First-principles data

crystal  symmetry  case  theory  remark  result  measured
Nb5Te4  No. 87  substitutional B on the Te site (BTe), substituted fraction x = 1/12  r2SCAN  -  density of states within about 0.4 eV of the Fermi energy 0.540 states/eV per atom  -
Ti2NbMo3N6  No. 146  substitutional W on the Ti site (WTi) (site 1 of 2), substituted fraction x = 1/8  PBEsol  -  density of states within about 0.4 eV of the Fermi energy 0.355 states/eV per atom  -
Ru4Pt3  No. 139  neutral antisite Pt on the Ru sublattice (PtRu) (site 2 of 2), simulation box of 35 atoms  HSE06  -  density of states within about 0.4 eV of the Fermi energy 0.683 states/eV per atom  -
Mo2GeSi3 (110) surface  No. 99  6.8 Å thick film  r2SCAN  -  mean distance to the closest neighbouring atom 2.540 Å; vertical distance between the film's topmost and bottommost nuclei 4.875 Å; min. internuclear distance 2.504 Å  -
TiNbW2N4  No. 38  neutral W monovacancy (VW) (site 2 of 2), supercell size: 24 atoms, reference: pure elements  PBEsol  -  defect formation energy 0.77 eV  -
NbAu (100) surface  No. 67  3.6 Å thick film  HSEsol+SOC  -  theoretical VBM–CBM gap 0.00 eV  -
Y2CuGeBi  No. 194  neutral Cu monovacancy (VCu), simulation box of 30 atoms  PBEsol  -  density of states within about 0.4 eV of the Fermi energy 0.278 states/eV per atom  -
Hf3Zr2C2N3  No. 8  neutral Zr monovacancy (VZr) (next to 3 C and 3 N), simulation box of 30 atoms  HSE06  -  density of states within about 0.4 eV of the Fermi energy 0.176 states/eV per atom  -
CuInSiO4  No. 74  substitutional Bi on the Si site (BiSi), substituted fraction x = 1/6  r2SCAN+D3(BJ)  doubtful: it includes the strain energy of another functional's geometry  substitutional energy 4.47 eV  -
PtPd (11-20) surface  No. 187  9.5 Å thick film  HLE17  doubtful  density of states within about 0.2 eV of the Fermi energy 1.954 states/eV per atom  -
VNbO4 (100) surface  No. 35  9.9 Å thick film  GAM  -  E_vac − E_F 4.41 eV  -
rock-salt ScSe  No. 225  -  r2SCAN+rVV10  -  density of states within about 0.4 eV of the Fermi energy 0.632 states/eV per atom  -
NpO2F2  No. 166  -  r2SCAN+rVV10  -  largest atomic spin magnetic moment 1.108 μ_B  -
Mg2GaPN4  No. 31  -  r2SCAN+D3(BJ)-ATM  -  theoretical VBM–CBM gap 3.19 eV  -
Pb5SSe2Te2  No. 71  -  HSE06  -  a 4.427 Å; lattice parameter b 6.299 Å; cell parameter along the c axis 22.18 Å; theoretical density 7.954 g/cm³; mean distance to the closest neighbouring atom 3.077 Å; min. internuclear distance 3.032 Å  -
Mn8Si (110) surface  No. 139  5.2 Å thick film  PBEsol  doubtful  magnetic moment per atom 1.07 Bohr magnetons per atom  -
Ti6Si2C  No. 189  -  r2SCAN  -  ΔH_f -0.71 eV/atom  -
low-temperature orthorhombic La2NiO4  -  -  PBE0  -  theoretical largest spacing between adjacent energy levels near the Fermi level 2.826 eV; theoretical HOMO-LUMO energy gap ΔE_HL 2.826 eV; largest atomic spin magnetic moment 1.724 μ_B  band gap 4.0 eV (charge-transfer gap from optical and X-ray absorption spectra), ordered moment 1.7 μB (for Ni, roughly, by neutron diffraction)
Cs2VF6  No. 225  substitutional Sb on the vanadium site (Sb_V), substituted fraction x = 1/4  r2SCAN+rVV10  -  net spin magnetic moment per cell 4 μ_B  -
Pd8Au (100) surface  No. 139  8.3 Å thick film  r2SCAN  -  E_vac − E_F 4.65 eV  -
MgMnF4  No. 14  -  LDA  -  theoretical largest spacing between adjacent energy levels near the Fermi level 2.467 eV; theoretical HOMO-LUMO energy gap ΔE_HL 2.467 eV  -
AgGe2As3 (010) surface  No. 9  6.1 Å thick film  PBEsol  -  E_vac − E_F 4.85 eV  -
MoNiCu  No. 187  neutral antisite Mo on the Cu sublattice (MoCu), supercell size: 36 atoms, reference: pure elements  r2SCAN  doubtful  defect formation energy 1.46 eV  -
Hg4Zn2Se3Te3  No. 6  substitutional As on the Te site (AsTe) (next to 4 Hg), substituted fraction x = 1/6  LDA  doubtful  net spin magnetic moment per cell 0.210 μ_B; largest atomic spin magnetic moment 0.027 μ_B  -